Na2S2O8 (P-1): theory against experiment

### Density
| source | value | notes |
|---|---|---|
| HSE | 2.496 g/cm³ | calculated |
| r²SCAN | 2.58 g/cm³ | calculated |
| lab | 2.4 g/cm³ | 298 K |

### Volume
| source | value | notes |
|---|---|---|
| PET-OMAD-S (machine-learned potential) | 13.1 Å³/atom | calculated |
| HSE | 13.06 Å³/atom | calculated |
| MACE-MPA-0 (machine-learned potential) | 13.72 Å³/atom | calculated |
| r²SCAN | 12.75 Å³/atom | calculated |
| GGA-PBEsol | 13.01 Å³/atom | calculated |
| r²SCAN+D3(BJ) | 12.46 Å³/atom | calculated |
| lab | 12.66 Å³/atom | 150 K, diffraction |